Computed values

When LiPoSeS (#22) is calculated with DFT-PBEsol (remark: doubtful: the k-mesh, or the interpolation on it, may be too coarse), the lattice constant a is 8.133 Å and the lattice constant b is 8.164 Å.
We ran hybrid DFT (HSE06) on SrY2Te4 (#63) and found that its lattice constant a is 4.407 Å, its lattice constant b is 14.43 Å, its lattice constant c is 15.16 Å, its density is 5.343 g/cm³, its mean distance to the nearest neighbour is 3.068 Å and its shortest distance between two atoms is 2.997 Å.
We ran DFT (r2SCAN) on substitutional I on the Te site (ITe) in Nb5Te (#12) (1 out of 4) and found that its lattice constant a is 4.591 Å, its lattice constant b is 13.83 Å, its lattice constant c is 3.501 Å, its mean distance from the doped site to its 14 nearest neighbours is 3.100 Å and its change in volume per atom is 0.170 %.
When CsCaAt3 (Cmcm) is calculated with DFT (r2SCAN), the lattice constant a is 4.783 Å, the lattice constant b is 16.20 Å and the lattice constant c is 12.49 Å.
When substitutional Hg on the Ga site (HgGa) in delafossite copper(I) gallium oxide (with 14.3% mercury) is calculated with DFT (r2SCAN), the lattice constant a is 3.049 Å, the lattice constant c is 17.20 Å, the mean distance from the doped site to its 6 nearest neighbours is 2.311 Å and the change in volume per atom is 5.118 %.
When Zr4V3N7 (R3m) is calculated with DFT (r2SCAN), the lattice constant a is 3.150 Å and the lattice constant c is 51.97 Å.
We ran DFT-PBEsol on Zn substituting for Ni (site 2 of 3) in Fe3Ni5 (Cmmm) (1 in 20) and found that its lattice constant a is 6.993 Å, its lattice constant b is 7.063 Å, its lattice constant c is 3.490 Å, its mean distance from the doped site to its 12 nearest neighbours is 2.504 Å and its change in volume per atom is 0.635 %.
We ran DFT-PBEsol on Fe3As (#221) and found that its lattice constant a is 3.596 Å, its density is 8.655 g/cm³, its mean distance to the nearest neighbour is 2.543 Å and its shortest distance between two atoms is 2.543 Å.
When substitutional Se on the P site (SeP) (6-fold site) in Ca3Al2P4 (#15) (1 out of 16) is calculated with DFT (r2SCAN), the lattice constant a is 12.67 Å, the lattice constant b is 9.834 Å, the lattice constant c is 6.443 Å, the mean distance from the doped site to its 2 nearest neighbours is 2.510 Å and the change in volume per atom is 0.219 %.
We ran DFT (r2SCAN) on MgHfZn11 (#2) and found that its lattice constant a is 5.260 Å, its lattice constant b is 6.569 Å and its lattice constant c is 6.665 Å.
When Bi3SbO7 (P-1) is calculated with hybrid DFT (HSE06), the lattice constant a is 6.658 Å, the lattice constant b is 7.084 Å and the lattice constant c is 7.600 Å. Measurements on it find a = 6.604, b = 7.015, c = 7.605 Å (295 K, synchrotron and neutron powder diffraction, on the paper's own axes).
When substitutional Mo on the Hf site (MoHf) (site 2 of 3) in Hf3Ti3C2N4 (#156) (1 out of 12) is calculated with DFT (r2SCAN), the lattice constant a is 3.130 Å, the lattice constant c is 15.26 Å, the mean distance from the doped site to its 6 nearest neighbours is 2.274 Å and the change in volume per atom is -0.501 %.
We ran DFT-PBEsol on U2Ni2In (#127) and found that its lattice constant a is 7.443 Å, its lattice constant c is 3.289 Å, its density is 12.91 g/cm³, its mean distance to the nearest neighbour is 2.737 Å and its shortest distance between two atoms is 2.692 Å. Measurements on U2Ni2In (P4/mbm) find a = 7.39, c = 3.576 Å (Mo2FeB2 type, powder, X-ray diffraction).
When ordered Cd0.25Zn0.75O (#121) is calculated with DFT (r2SCAN), the lattice constant a is 4.700 Å, the lattice constant c is 9.256 Å, the density is 6.052 g/cm³, the mean distance to the nearest neighbour is 1.999 Å and the shortest distance between two atoms is 1.969 Å.
We ran hybrid DFT (HSE06) on Li2BaCaBi2 (C2/m) and found that its lattice constant a is 8.527 Å, its lattice constant b is 4.927 Å, its lattice constant c is 8.374 Å, its density is 5.751 g/cm³, its mean distance to the nearest neighbour is 3.060 Å and its mean distance from Ca to its 12 nearest neighbours is 3.288 Å.
When substitutional I on the S site (IS) in hawleyite (cadmium(II) sulfide) (with 6.25% iodine) is calculated with DFT (r2SCAN), the lattice constant a is 5.947 Å, the mean distance from the doped site to its 4 nearest neighbours is 3.004 Å and the change in volume per atom is 3.571 %.
When WCl3Br (C2/m) is calculated with r2SCAN+D3(BJ), the lattice constant a is 12.14 Å, the lattice constant b is 6.605 Å, the lattice constant c is 8.040 Å and the β of the conventional cell is 130.4 °.
When substitutional P on the S site (PS) (site 3 of 3) in Y3NiAlS7 (#173) (1 out of 14) is calculated with DFT (r2SCAN), the lattice constant a is 9.552 Å, the lattice constant c is 6.193 Å, the mean distance from the doped site to its 5 nearest neighbours is 2.639 Å and the change in volume per atom is 0.102 %.
We ran DFT-PBEsol on substitutional Gd on the Ti site (GdTi) in anatase titania (1 out of 10) and found that its lattice constant a is 3.812 Å, its lattice constant c is 9.809 Å, its mean distance from the doped site to its 6 nearest neighbours is 2.197 Å and its change in volume per atom is 4.983 %.
When TaMoS3Se (#164) is calculated with r2SCAN+rVV10, the lattice constant a is 3.283 Å and the lattice constant c is 25.03 Å.
When substitutional Zr on the Sc site (ZrSc) (site 2 of 2) in Sc6GeSe2S3 (#12) (1 out of 18) is calculated with DFT (r2SCAN), the lattice constant a is 6.550 Å, the lattice constant b is 11.35 Å, the lattice constant c is 6.556 Å, the mean distance from the doped site to its 6 nearest neighbours is 2.699 Å and the change in volume per atom is 0.062 %.
When a film, in (010) orientation, of MgCoGa2 (roughly 7 angstroms thick, using the ordered phase's crystallographic axes) is calculated with DFT-PBEsol, the lattice constant a is 5.093 Å, the lattice constant b is 7.950 Å, the mean distance to the nearest neighbour is 2.416 Å and the height between the outermost atoms is 6.829 Å.
When substitutional Te on the Bi site (TeBi) in Cs2AuBi (#63) (1 out of 8) is calculated with DFT (r2SCAN), the lattice constant a is 11.82 Å, the lattice constant b is 8.110 Å, the lattice constant c is 7.434 Å, the mean distance from the doped site to its 2 nearest neighbours is 2.963 Å and the change in volume per atom is -0.402 %.
When substitutional Zr on the Ru site (ZrRu) in rutile ruthenium oxide (1 out of 8) is calculated with DFT (r2SCAN), the lattice constant a is 4.550 Å, the lattice constant c is 3.105 Å, the mean distance from the doped site to its 6 nearest neighbours is 2.075 Å and the change in volume per atom is 3.082 %.